Fe2Co (#164) / DFT (r2SCAN) / energy of formation -0.12 eV/atom
LiGe (#123) / r2SCAN, for the best-conducting or the mean polarisation / energy of the lowest plasmon for the best-conducting or the mean polarisation 15.24 eV
skutterudite-type nickel triphosphide / anisotropic Eliashberg theory in r2SCAN / superconducting temperature by anisotropic Eliashberg theory in r2SCAN, with any correction for spin-orbit coupling 5.2 K
Sr2C12HF (P3m1) / DFT (r2SCAN) / bulk modulus 117 GPa
ordered In0.5Al0.5N (#115) / DFT (r2SCAN) / calculated band gap 1.54 eV; vs observed: In0.5Al0.5N (alloy, wurtzite, P63mc): optical gap = 2.56 eV (film, sputtered on sapphire, degenerate n-type 10^20-10^21 cm-3, Burstein-Moss shifted)
Li2In3Sn3 (Imm2), (010) surface / DFT (r2SCAN) / surface energy 0.58 J/m2
diindium tritelluride (#186) / optB86b-vdW / energy of formation -0.24 eV/atom; vs observed: In2Te3 (F-43m): formation enthalpy = -47 kcal/mol (298 K)
digallium triselenide (#144) / hybrid DFT (HSE06) / calculated band gap 1.96 eV; vs observed: Ga2Se3 (Cc): band gap = 2.28 eV (optical absorption edge)
CsRbAgIn3Te6 (#15) / DFT (r2SCAN) / net moment 0.00 μB/atom
TaNb2MoS2 (#99) / DFT-PBEsol / energy of formation -0.71 eV/atom
Al2Rh4O9 (#165) / hybrid DFT (HSE06) / calculated least direct gap 3.16 eV / calculated band gap with spin-orbit coupling 3.10 eV / density 6.89 g/cm³ / energy above competing phases 68 meV/atom
YCrB4 (#55) / r2SCAN+rVV10 / density 5.21 g/cm³ / energy above competing phases -114 meV/atom / cohesive energy 6.27 eV/atom / states at Fermi level 0.04 per eV per atom; vs observed: density = 5.14 g/cm³ (YCrB4 type)
LiTlTe2 (#122) / DFT (r2SCAN) / net moment 0.00 μB/atom
SrLa2O2(O2)2 (#12) / DFT (r2SCAN) / calculated band gap 3.94 eV
silver metasilicate (#19) / DFT (r2SCAN) / volume 13.4 Å³/atom
AIS (#122), temperature: 300 / Boltzmann equation in PET-MAD, on a structure that the potential relaxed and DFT didn't / mean lattice thermal conductivity at 300 K by the Boltzmann equation in a learned potential 0.55 W/(m K) / lattice thermal conductivity in its best direction at 300 K by the Boltzmann equation in a learned potential 0.56 W/(m K) / lattice thermal conductivity in its worst direction at 300 K by the Boltzmann equation in a learned potential 0.54 W/(m K) / ratio of the best direction's lattice thermal conductivity to the worst's at 300 K by the Boltzmann equation in a learned potential 1.03 / mean lattice thermal conductivity with one isotope of each element at 300 K by the Boltzmann equation in a learned potential 0.55 W/(m K) / mean width of the phonons, as a share of their frequency, at 300 K by the Boltzmann equation in a learned potential 5.60 %
FeSeS (#14) / r2SCAN+rVV10 / calculated band gap 1.04 eV
ZnAlSbTe (#160) / r2SCAN+rVV10 / energy of formation -0.37 eV/atom
CeMgSbN (P4/nmm) / AMSET (on HSE06's bands) / mobility of electrons in the photodiode 2.3 cm²/(V s) / mobility of holes in the photodiode 139.1 cm²/(V s)
ordered Hf0.5Zr0.5O2 (#4), temperature: 300 / DFT (r2SCAN) / lattice thermal conductivity in its best direction at 300 K by the Boltzmann equation in r2SCAN 9.85 W/(m K) / mean lattice thermal conductivity with one isotope of each element at 300 K by the Boltzmann equation in r2SCAN 8.64 W/(m K) / share of the heat-carrying phonons' scattering that is by four-phonon collisions at 300 K by the Boltzmann equation in r2SCAN 2.6 % / free path beyond which half of the heat is carried at 300 K by the Boltzmann equation in r2SCAN 46.3 nm / lattice thermal conductivity along a at 300 K by the Boltzmann equation in r2SCAN 8.06 W/(m K) / lattice thermal conductivity along b at 300 K by the Boltzmann equation in r2SCAN 9.85 W/(m K)
ZrTiNb2O6N2 (P-1) / DFT (r2SCAN) / volume 13.4 Å³/atom
BaMgZnS3 (#31) / TASK / calculated excess of the least direct gap over the band gap in TASK 0.00 eV
Mg2OS (Pmmn) / DFT (r2SCAN) / net moment 0.00 μB/atom
Ga3OCl5 (#2), (10-1)-oriented surface / r2SCAN+rVV10 / surface energy 0.18 J/m2
Rb2Te2 (#194) / r2SCAN+rVV10 / volume 45.2 Å³/atom
MnPtRh2O6 (#146) / r2SCAN+U / largest atomic moment 4.07 μB / magnetisation 0.00 T / lead of parallel spins over the best other order -5 meV per magnetic atom
SbSiSe3 (#148) / r2SCAN+rVV10 / energy of formation -0.38 eV/atom
strontium digallide (#191) / DFT (r2SCAN) / density 4.90 g/cm³ / cohesive energy 3.09 eV/atom / states at Fermi level 0.385 per eV per atom
FePd (P4/mmm), (103) surface / DFT (r2SCAN) (remark: perhaps lowered by a distortion) / surface energy 1.83 J/m2
Ca3SnTe4 (#221), (110)-oriented surface / r2SCAN+rVV10 / surface energy 0.58 J/m2
HfSiTe3 (#148) / vdW-DF3-opt2 / density 6.79 g/cm³ / energy above competing phases 87 meV/atom / states at Fermi level 0.39 per eV per atom
YCo3O6 (Cmcm) / DFT (r2SCAN) / shear modulus 85 GPa / Young's modulus 219 GPa